Computed values

[RPA@r2SCAN] cubic calcium metasilicate perovskite: formation energy = -3.12 eV per atom; vs expt.: CaSiO3 (P-1): formation enthalpy = -1635 kJ/mol (298 K, Kubaschewski's thermochemical tables)
[HSE06] tetragonal Ni2AgPb (P4/mmm, tetragonal) (remark: doubtful: it includes the strain energy of another functional's geometry): formation energy = 0.19 eV per atom
[r2SCAN+D3(BJ)] orthorhombic C2N2Te2 (P212121, orthorhombic): volume per atom = 23.3 Å³/atom
[MACE-MPA-0 (machine-learned potential)] NbWTi2O8 (C222) (remark: doubtful: it relaxed to a cell whose proportions differ from the given one's by over 8%): volume per atom = 12.7 Å³/atom
[r²SCAN] monoclinic Ba3Cu4Sb4 (C2/m, monoclinic), P = 2 GPa: DOS within ~0.4 eV of E_F = 0.211 states/eV per atom
[r²SCAN] L12 Pt3Sn (Pm-3m): reflectance at 589 nm = 62.47 %, RI at 589 nm = 4.826, k at 589 nm = 4.183, k at 193 nm = 2.077
[r²SCAN] Y3Rh2ZnIn3 (P-62m): volume per atom = 21.4 Å³/atom
[r²SCAN] tetragonal Mn3Pt (P-4m2, tetragonal), [100] axis strained uniaxially by -0.8%: DOS within ~0.4 eV of E_F = 0.619 states/eV per atom, largest on-site spin moment = 3.486 μ_B; vs expt.: unstrained Mn3Pt (phase not stated): ordered moment = 3 μB (for Mn, 77 K, atomically ordered)
[HSE06] rhombohedral AgAu3Ga4O8 (R-3m, rhombohedral): crystal density = 9.523 g/cm^3, average distance from each atom to its closest neighbor = 2.007 Å, a-axis lattice constant = 6.017 Å, cell parameter along the c axis = 18.45 Å, average nearest-neighbor distance at the 6-coordinate Ga site = 1.999 Å
[OFR2] rhombohedral Ru2AgSn4 (R-3m, rhombohedral): DOS within ~0.2 eV of E_F = 0.573 states/eV per atom
[PBEsol] orthorhombic Pd3Al (Cmmm, orthorhombic): crystal density = 10.04 g/cm^3, average distance from each atom to its closest neighbor = 2.683 Å, a-axis lattice constant = 5.501 Å, lattice parameter b = 7.114 Å, cell parameter along the c axis = 2.928 Å, average nearest-neighbor distance at the 12-coordinate Pd site = 2.735 Å
[GFN1-xTB (tight binding)] SC16 gallium arsenide: empirically predicted hardness H_V = 5.037 GPa, isotropic aggregate V_P = 4.255 km s⁻¹, shear sound speed (polycrystalline) = 2.477 km s⁻¹, elastic-constant Debye temperature T_D = 291.6 K; vs expt.: GaAs (F-43m): microindentation hardness = 721 kgf/mm², longitudinal speed of sound = 5150 m/s, transverse speed of sound = 3.35 km/s (single crystal, 300 K, piezoelectrically active shear mode), Debye temperature = 345 K
[MS-PBEl] MoCrIr6 (P4/mmm), -1.5% uniaxial strain along [100]: magnetic moment = 0.25 μB/atom
[HSE06] monoclinic Pd2PtB2 (C2, monoclinic): formation energy = -0.30 eV per atom
[TASK] RhPtCuAl6 (P4mm): computed electronic band gap = 0.00 eV
[PBEsol] trigonal Nb2W4C3N3 (P3m1, trigonal): elastic tensor component C33 = 826.3 GPa, elastic tensor component C44 = 210.8 GPa, Poisson's ratio (Voigt–Reuss–Hill average) = 0.246, isotropic aggregate V_P = 7.124 km s⁻¹, shear sound speed (polycrystalline) = 4.134 km s⁻¹, elastic-constant Debye temperature T_D = 624.9 K
[HISS] hexagonal zinc selenide: computed E_g (direct) = 2.913 eV, directionally averaged hole effective mass (harmonic mean) = 0.366 m_0; vs expt.: band gap = 2.8 eV (wurtzite, 0 K, direct); ZnSe (F-43m): hole mass = 0.6 m_e (density-of-states)
[vdW-DF-cx] tetragonal SnTe3 (P4/nmm, tetragonal), input structure in space group P21/m: DOS within ~0.2 eV of E_F = 0.472 states/eV per atom, E − E(P4/nmm) = 0.00 meV/atom
[PBEsol+D3] trigonal Hg5PbS3Se3 (P3m1, trigonal): computed electronic band gap = 0.29 eV
[HSE06] MnAl (P4/mmm), spins 120° spiral (remark: doubtful): energy relative to the solution from a ferromagnetic initial guess = 93.94 meV per Mn atom
[r²SCAN] rhombohedral Mg2RhCuO6 (R3, rhombohedral), [11-20] axis strained uniaxially by +3%: volume per atom = 10.0 Å³/atom
[MACE-MPA-0 (machine-learned potential)] tetragonal Zn3WN4 (I-42m, tetragonal): lowest zone-centre optic mode frequency (negative when imaginary) = 130.0 1/cm
[PBEsol] tetragonal Sc2ZnSb4 (P-4m2, tetragonal), +1.6% (001) biaxial strain (remark: doubtful): elastic strain energy = 3.555 meV/atom
[PET-OMat-S (machine-learned potential)] LaIrPb2 (Cmcm) (remark: without LO-TO splitting): maximum zone-center phonon frequency (no LO-TO splitting) = 165 1/cm